Computed values

GGA-PBEsol predicts that Ba2ScTaO6 (space group Pmm2) (-2% biaxial strain in the (010) plane) (remark: doubtful) has a hole mass (harmonic mean over directions) of 1.602 m_e.

r²SCAN predicts that orthorhombic PdWSi (space group Pnma) has a density of states within about 0.4 eV of the Fermi level of 0.473 states/eV per atom.

DFT-LDA gives trigonal ZnCdO2 (space group P3m1) (-0.75% biaxial strain in the (0001) plane) an energy relative to the unstrained cell of 0.687 meV/atom and a mean in-plane stress, positive in tension of -1.159 GPa.

DFT-LDA gives CdZnSn2O6 (space group R3) a calculated smallest direct gap of 1.305 eV.

DFT-LDA gives a sheet of Bi3Sb3SeS2Te6 (-0.8% biaxial strain in its plane) (remark: doubtful) an electron affinity of 4.22 eV.

GGA-PBE gives CuAu-ordered copper indium disulfide (space group P-4m2) (+2% uniaxial strain along [100]) (remark: without LO-TO splitting) a highest zone-center phonon frequency of 285 cm-1. As measured, unstrained CuInS2 (I-42d) has a highest zone-centre phonon of 328 cm⁻¹ (infrared spectroscopy).

GGA-PBE gives monoclinic PbCu2O2 (space group C2/c) (-2.25% biaxial strain in the (010) plane, other dimensions held) (remark: doubtful) a hole mass (harmonic mean over directions) of 1.338 m_e.

PET-OMat-S (machine-learned potential) gives a two-dimensional crystal of Bi2Te3 (dibismuth tritelluride) (remark: without LO-TO splitting) a highest zone-center phonon frequency of 137 cm-1.